{"formula": "CoZn3", "sg": "I4/mmm", "case": "on the lattice of CoPt3", "xc": "LDA", "calculated band gap E_g [eV]": 0.0}
{"formula": "orthorhombic CoGe", "sg": "Pnma", "case": "lattice fixed to that of CoSi", "xc": "HSE06", "calculated band gap E_g [eV]": 0.0, "lab value": "unstrained CoGe (P213): band gap = 0 eV (metallic, no gap)"}
{"formula": "tetragonal HfPd6Zn", "sg": "P4/mmm", "case": "under biaxial strain of -0.75% in the (001) plane", "xc": "HISS", "calculated band gap E_g [eV]": 0.0}
{"formula": "trigonal InAl3N2As2", "sg": "P3m1", "case": "at a pressure of 5 GPa", "xc": "GGA-PBEsol", "calculated band gap E_g [eV]": 0.0}
{"formula": "tetragonal Cu3Sc3SiSe8", "sg": "P-4", "case": "under biaxial strain of -2.4% in the (001) plane", "xc": "r²SCAN", "calculated band gap E_g [eV]": 1.4}
{"formula": "Al2ZrO5", "sg": "Cmcm", "case": "+1% biaxial strain in the (001) plane, other dimensions held", "xc": "sX-LDA", "calculated band gap E_g [eV]": 6.3}
{"formula": "tetragonal Li2InGaSe4", "sg": "I-4", "case": "+3% strain along [001], no Poisson relaxation", "xc": "DD-r²SCANH", "calculated band gap E_g [eV]": 3.3}
{"formula": "BaZnSi3", "sg": "I4mm", "case": "on the lattice of BaZnAl3", "xc": "HSE06", "calculated band gap E_g [eV]": 0.0}
{"formula": "tetragonal Ti4P5", "sg": "I4/m", "xc": "LDA", "calculated band gap E_g [eV]": 0.0}
{"formula": "monoclinic SnV2O6", "sg": "C2/c", "xc": "HSE06", "calculated band gap E_g [eV]": 1.3}
{"formula": "Re2N", "sg": "P63/mmc", "xc": "HSEsol", "calculated band gap E_g [eV]": 0.0}
{"formula": "rhombohedral CaPbO3", "sg": "R-3", "case": "lattice fixed to that of CaSnO3", "xc": "LDA", "calculated band gap E_g [eV]": 2.0}
{"formula": "orthorhombic ScCo2BSi", "sg": "Fmm2", "xc": "HSE06", "calculated band gap E_g [eV]": 0.0}
{"formula": "tetragonal Cs6Au4BrCl", "sg": "I4/mmm", "xc": "r²SCAN", "calculated band gap E_g [eV]": 2.1}
{"formula": "tetragonal AuCd2GaTe4", "sg": "I-42m", "xc": "HSE06", "calculated band gap E_g [eV]": 0.8}
{"formula": "orthorhombic Al4AsSb3", "sg": "Amm2", "case": "at a pressure of 3 GPa", "xc": "DD-RSH-CAM", "calculated band gap E_g [eV]": 1.1}
{"formula": "rhombohedral GaAl4PSb4", "sg": "R3m", "case": "under biaxial strain of +2% in the (0001) plane", "xc": "GGA-PBEsol", "remark": "doubtful: the gap is so narrow that the bands may be crossed or inverted", "calculated band gap E_g [eV]": 0.1}
{"formula": "trigonal YPd2AlGa2", "sg": "P-3m1", "case": "lattice fixed to that of YPd2ZnGa2", "xc": "r²SCAN+SOC", "calculated band gap E_g [eV]": 0.0}
{"formula": "trigonal WMoSe3Te", "sg": "P3m1", "xc": "rVV10", "calculated band gap E_g [eV]": 0.6}
{"formula": "Al2Ge", "sg": "P63/mmc", "xc": "HSE06+D3(BJ)", "calculated band gap E_g [eV]": 0.0}
{"formula": "monoclinic Ag2HgSnSe3S", "sg": "Cm", "xc": "HSE06", "calculated band gap E_g [eV]": 0.5}
{"formula": "AlCu", "sg": "P6/mmm", "case": "+2.4% uniaxial strain along [1-100]", "xc": "HSEsol", "calculated band gap E_g [eV]": 0.0, "lab value": "unstrained AlCu (body-centered orthorhombic): band gap = 0 eV (metallic, no gap)"}
{"formula": "trigonal RuCu2Al3", "sg": "P-3m1", "xc": "HSE03+SOC", "calculated band gap E_g [eV]": 0.0}
{"formula": "tetragonal ScTiSi", "sg": "P4/nmm", "xc": "HSE06", "calculated band gap E_g [eV]": 0.0}